Compound & Symmetry & System & Theory & Result & experimental value \\
\hline
cadmium indium selenide (CdIn$_{2}$Se$_{4}$) & I$\bar{4}$2m & +1.2% biaxial strain in the (001) plane & HSE06@PBE & calculated bandgap energy 1.5 eV & unstrained CdIn2Se4 (P-42m): band gap 1.55 eV (photocurrent spectral response in a photoelectrochemical cell) \\
SrFe$_{2}$O$_{3}$ & Cmmm & - & DFT-PBEsol & net magnetization 0.9 μB per atom & - \\